DFT results

r²SCAN predicts that Au_Cd (site 1 of 2) in Cd3HgS2Te2 [Amm2, no. 38] (sublattice concentration 1/12) has a calculated widest band gap in the vicinity of the Fermi level of 0.255 eV and a calculated E_LUMO − E_HOMO of 0.000 eV.
DFT-LDA gives NaBeP [P-6m2, no. 187] a calculated widest band gap in the vicinity of the Fermi level of 0.602 eV and a calculated E_LUMO − E_HOMO of 0.602 eV.
HSE gives neutral V_Se (site 8 of 8) in Cd7ZnSe8 [Cm, no. 8] (simulation box of 32 atoms) a calculated widest band gap in the vicinity of the Fermi level of 1.840 eV and a calculated E_LUMO − E_HOMO of 1.840 eV.
r2SCAN+D3(BJ) gives Hf3ZrS7Se [P3m1, no. 156] a calculated widest band gap in the vicinity of the Fermi level of 0.787 eV and a calculated E_LUMO − E_HOMO of 0.787 eV.
r2SCAN+rVV10 predicts that neutral V_Sc in Sc2In2AlN5 [R-3m, no. 166] (simulation box of 40 atoms) has a calculated widest band gap in the vicinity of the Fermi level of 1.996 eV and a calculated E_LUMO − E_HOMO of 0.000 eV.
HSE gives neutral V_Cr in Ca2CrNbO6 [P21/c, no. 14] (simulation box of 40 atoms) (remark: not the ground state) a calculated widest band gap in the vicinity of the Fermi level of 1.915 eV, a calculated E_LUMO − E_HOMO of 1.915 eV, a net spin magnetization integrated over the cell of 6 Bohr magnetons and a largest local magnetic moment (spin contribution) of 1.794 Bohr magnetons.
HSE predicts that Bi_Se (next to 3 Mg and 1 Zn) in MgCd2ZnSe4 [P3m1, no. 156] (sublattice concentration 1/16) (remark: doubtful) has a calculated widest band gap in the vicinity of the Fermi level of 0.441 eV and a net spin magnetization integrated over the cell of 1 Bohr magnetons.
GW (G0W0@r2SCAN) gives KNaS [P4/nmm, no. 129] a calculated widest band gap in the vicinity of the Fermi level of 4.423 eV and a calculated E_LUMO − E_HOMO of 4.423 eV.
DD-r2SCANH predicts that neutral Te_Pb (next to 1 S, 3 Se and 2 Te) in Pb4SSe2Te [P2/m, no. 10] (simulation box of 32 atoms) (remark: doubtful: the cells may differ in a second way, such as a distortion that only some of them made, so their differences needn't come from the stated change) has a calculated widest band gap in the vicinity of the Fermi level of 0.530 eV and a calculated E_LUMO − E_HOMO of 0.530 eV.
HISS predicts that Pb_Sn (next to 3 Ge and 1 Si) in Sn2Ge7Si7 [Pm, no. 6] (sublattice concentration 1/4) has a calculated widest band gap in the vicinity of the Fermi level of 0.516 eV and a calculated E_LUMO − E_HOMO of 0.516 eV.
GW (G0W0@r2SCAN) gives RbKPtTe2 [Imm2, no. 44] a calculated widest band gap in the vicinity of the Fermi level of 1.933 eV and a calculated E_LUMO − E_HOMO of 1.933 eV.
r2SCAN+D4 predicts that neutral V_O (6-fold site) in Sr2AlBiO6 [I4/m, no. 87] (simulation box of 30 atoms) has a calculated widest band gap in the vicinity of the Fermi level of 0.775 eV and a calculated E_LUMO − E_HOMO of 0.430 eV.
HSE predicts that a neutral O vacancy in KBa4Bi3O [I4/mcm] (36-atom cell) has a calculated widest band gap in the vicinity of the Fermi level of 0.950 eV, a net spin magnetization integrated over the cell of 0.000 Bohr magnetons and a largest local magnetic moment (spin contribution) of 0.000 Bohr magnetons.
In experiments on AgCNS (C2/c), the band gap is 3.4 eV (powder, nanostructure, diffuse reflectance). DD-RSH-CAM predicts that Se_N in AgCNS [Pnnm, no. 58] (sublattice concentration 1/8) has a calculated widest band gap in the vicinity of the Fermi level of 3.436 eV, a calculated E_LUMO − E_HOMO of 3.436 eV, a net spin magnetization integrated over the cell of 1 Bohr magnetons and a largest local magnetic moment (spin contribution) of 0.403 Bohr magnetons.
LC-ωPBE gives KScTl2I6 [R3, no. 146] a calculated widest band gap in the vicinity of the Fermi level of 8.171 eV and a calculated E_LUMO − E_HOMO of 8.171 eV.
GGA-PBEsol predicts that a neutral Zn interstitial in CdZn7SeTe7 [Pm] (32-atom cell) has a calculated widest band gap in the vicinity of the Fermi level of 0.223 eV and a calculated E_LUMO − E_HOMO of 0.223 eV.
r2SCAN+D3(BJ) predicts that CsLi2H3O3 [P21/m, no. 11] has a calculated widest band gap in the vicinity of the Fermi level of 5.329 eV and a calculated E_LUMO − E_HOMO of 5.329 eV.
As measured, undoped CoPS (pyrite-type derivative, tetragonal) has a band gap of 0.4 eV (298 K). HSE gives As_S in pyrite-type cobalt phosphosulfide (sublattice concentration 1/8) a calculated widest band gap in the vicinity of the Fermi level of 1.677 eV and a calculated E_LUMO − E_HOMO of 0.000 eV.
B3LYP predicts that Si_P (site 1 of 2) in sodium yttrium pyrophosphate (NaYP2O7) [P21, no. 4] (sublattice concentration 1/8) has a calculated widest band gap in the vicinity of the Fermi level of 5.084 eV, a calculated E_LUMO − E_HOMO of 2.188 eV, a net spin magnetization integrated over the cell of 1 Bohr magnetons and a largest local magnetic moment (spin contribution) of 0.433 Bohr magnetons.
HSE gives Zn4HfSnO8 [P2/m, no. 10] a calculated widest band gap in the vicinity of the Fermi level of 3.433 eV and a calculated E_LUMO − E_HOMO of 3.433 eV.
PBEsol+D3 gives I_S in Ba2Ag2S2Se [P-1, no. 2] (sublattice concentration 1/10) a calculated widest band gap in the vicinity of the Fermi level of 0.915 eV and a calculated E_LUMO − E_HOMO of 0.000 eV.
Measurements on undoped LiCl (Fm-3m) find a band gap of 9.4 eV. r2SCAN+rVV10 predicts that Zn_Li in zinc-blende lithium chloride (sublattice concentration 1/27) has a calculated widest band gap in the vicinity of the Fermi level of 4.133 eV and a calculated E_LUMO − E_HOMO of 0.800 eV.
GGA-PBEsol gives N substituting for O (site 3 of 4) in CaZrTi2O7 [C2] (1 in 21) (remark: doubtful) a calculated widest band gap in the vicinity of the Fermi level of 2.596 eV.
HSE predicts that InGa2P3 [C2] has a calculated widest band gap in the vicinity of the Fermi level of 2.163 eV and a calculated E_LUMO − E_HOMO of 2.163 eV.
HSE predicts that LiScTl2F6 [Fm-3m, no. 225] has a calculated widest band gap in the vicinity of the Fermi level of 5.620 eV and a calculated E_LUMO − E_HOMO of 5.620 eV.
Measurements on undoped CaMoO4 (I41/a) find a band gap of 4.76 eV (single crystal, optical absorption edge). r2SCAN0 predicts that Nb_Mo in calcium molybdate (CaMoO4) [I41/amd, no. 141] (sublattice concentration 1/6) has a calculated widest band gap in the vicinity of the Fermi level of 4.458 eV, a calculated E_LUMO − E_HOMO of 1.472 eV, a net spin magnetization integrated over the cell of 1 Bohr magnetons and a largest local magnetic moment (spin contribution) of 0.273 Bohr magnetons.
When Bi2Se2Te (alloy, R-3m) is measured, the band gap is 0.25 eV (ARPES at 10-80 K). revM06 gives tetradymite-type Bi2Se2Te a calculated widest band gap in the vicinity of the Fermi level of 2.808 eV and a calculated E_LUMO − E_HOMO of 2.808 eV.
DSH predicts that neutral V_Al (site 2 of 2) in Lu3AlO6 [R-3, no. 148] (simulation box of 40 atoms) has a calculated widest band gap in the vicinity of the Fermi level of 5.009 eV, a net spin magnetization integrated over the cell of 3 Bohr magnetons and a largest local magnetic moment (spin contribution) of 0.496 Bohr magnetons.
GGA-PBEsol predicts that Si_S (site 2 of 3) in enargite-type copper thiophosphate (sublattice concentration 1/16) has a calculated widest band gap in the vicinity of the Fermi level of 0.272 eV and a calculated E_LUMO − E_HOMO of 0.018 eV.
In the lab, undoped WO3 (P21/c) shows a band gap of 2.6 eV (bulk). r²SCAN predicts that Mn_W in cubic tungsten(VI) oxide (sublattice concentration 1/8) has a calculated widest band gap in the vicinity of the Fermi level of 0.473 eV and a calculated E_LUMO − E_HOMO of 0.000 eV.
revPBE0 gives P substituting for S (5-fold site) in MnSbS2Cl [Pnma] (1 in 16) (remark: not the ground state) a calculated widest band gap in the vicinity of the Fermi level of 1.572 eV, a calculated E_LUMO − E_HOMO of 0.819 eV, a net spin magnetization integrated over the cell of 39 Bohr magnetons and a largest local magnetic moment (spin contribution) of 4.591 Bohr magnetons.
HSE gives Ga_Pb (site 2 of 2) in AcFePb2O6 [R3, no. 146] (sublattice concentration 1/6) (remark: doubtful: the moment doesn't fit the electron count, so bands are partly filled on this k-mesh) a calculated widest band gap in the vicinity of the Fermi level of 1.028 eV, a calculated E_LUMO − E_HOMO of 0.000 eV, a net spin magnetization integrated over the cell of 14.5 Bohr magnetons and a largest local magnetic moment (spin contribution) of 4.186 Bohr magnetons.